First-principles data

bulk Janus 2H-MoSSe
functional: SCAN
calculated band gap: 0.9 eV
measured: MoSSe (Janus 1H monolayer, P3m1): optical gap = 1.75 eV (monolayer, 77 K, photoluminescence)

Zn2BaAsSb (P4/nmm, tetragonal), (1 0 0) slab, film thickness 4.8 Å
functional: HSE06
calculated band gap: 0.0 eV

SiO2 (P6_322, hexagonal)
functional: HSE06
calculated band gap: 7.3 eV
measured: SiO2 (quartz, P3121): band gap = 9.0 eV (approximate)

GaZr4Si (P4/mcc, tetragonal)
functional: HSE06
calculated band gap: 0.0 eV